DFT results

HSE06 hybrid DFT run on layered perovskite Ca3Ti2O7 finished: calculated energy gap = 4.00 eV [measured: band gap = 3.94 eV (single crystal, 300 K, optical absorption)]
PET-OMat-S (machine-learned potential) run on LaPtO4 (P-1) finished: B0 = 78 GPa
AM05 run on Co3GeSi (Cmcm, orthorhombic) finished: density of states N(E) averaged over approximately EF ± 0.2 eV = 0.637 states/eV per atom, spin polarization near EF = -14.56 %, maximum site-projected spin moment = 0.590 μ_B
DFT (PBEsol) run on NbAlMo6 (P4/mmm), +3% biaxial strain in the (001) plane finished: calculated energy gap = 0.00 eV
vdW-DF run on Au2Pb3 (P63/mmc, hexagonal), ε_biax = +1% in the (0001) plane finished: calculated energy gap = 0.00 eV
DFT (PBEsol) run on B20 ruthenium monosilicide, ε_[110] = +1.6%, uniaxial finished: cell volume per atom = 13.0 Å3/atom
WC run on SmNi3B2 (P6/mmm, hexagonal) finished: magnetic moment per atom = 0.97 μB/atom
HSE06 hybrid DFT run on SnWSe4 (P2/m) finished: density of states N(E) averaged over approximately EF ± 0.2 eV = 0.230 states/eV per atom